At the PET-MAD-S 1.6 (machine-learned potential) level, ScAg₂F₅ (space group Immm, No. 71) shows a formation enthalpy of -2.72 eV atom⁻¹. According to BEEF-vdW, TaNbSi₂C₄ (space group P3m1, No. 156) (-1.6% uniaxial strain along [11-20]) has a mean atomic volume of 12.3 A^3/atom. At the SevenNet-l3i5 (machine-learned potential) level, IrLiTe₂ (space group P3̄m1, No. 164) (remark: without LO-TO splitting) shows a highest optical phonon frequency at Γ of 259 cm-1. According to PBEsol, ordered Mg₀.₅Zn₀.₅O (space group Cmmm, No. 65) (at 4.5 GPa) (remark: doubtful: the pseudopotential, basis or grid may have caused an error) has a lowest zone-centre optic mode frequency (negative when imaginary) of 53.82 cm-1. According to HSE12s, BaMgB2O5 (space group C2) (-0.5% biaxial strain in the (100) plane) has a calculated direct gap Eg,dir of 6.808 eV, an elastic strain energy of 0.241 meV per atom and an average of the two in-plane principal stresses (tension taken as positive) of -0.583 GPa. According to HISS, ZnSc₂GeN₄ (space group I4̄, No. 82) (+2.4% biaxial strain in the (110) plane) has a calculated direct gap Eg,dir of 4.514 eV. According to r2SCAN+D3(BJ), GaSCl (space group P2₁/m, No. 11) has a mean atomic volume of 24.1 A^3/atom. According to PBEsol, CrBi₂CuO₆ (space group C2/m, No. 12) (remark: doubtful) has a mean atomic volume of 12.0 A^3/atom. According to r2SCAN, Sn₂CdCuSb₄ (space group I4̄, No. 82) has a volumetric mass density of 5.819 g/cm3, a mean NN distance of 2.647 Å, a lattice parameter a of 6.340 Å, a c lattice constant of 12.78 Å and a mean distance d_avg of the 4 nearest atoms from the Cu site of 2.535 Å. At the r2SCAN level, AlIn₂PSb₂ (space group P3m1, No. 156) shows a formation enthalpy of -0.29 eV atom⁻¹. Measurements on BaZnO2 (P3121) find a volume of 17.00 Å³/atom (diffraction). At the SevenNet-l3i5 (machine-learned potential) level, BaZnO2 (space group R-3m) shows a mean atomic volume of 23.2 A^3/atom. According to MACE-MPA-0 (machine-learned potential), MgBa₃O₄ (space group Cmmm, No. 65) has a formation enthalpy of -2.40 eV atom⁻¹. At the evGW@r2SCAN level, Li₃SbSe₃S (space group Cm, No. 8) shows a calculated direct gap Eg,dir of 3.833 eV. According to vdW-DF3-opt2, H4SnN2F2 (space group C2/m) has a calculated bandgap of 3.15 eV. According to r2SCAN, GeSiCSn (space group R3m) has an electronic DOS in a window of about ±0.2 eV centered on the Fermi energy of 0.025 states/eV per atom. At the r2SCAN level, Cd₂Cu₂Ba₂S₅ (space group C2/m, No. 12) (+1% uniaxial strain along [001]) (remark: without LO-TO splitting) shows a highest optical phonon frequency at Γ of 297 cm-1.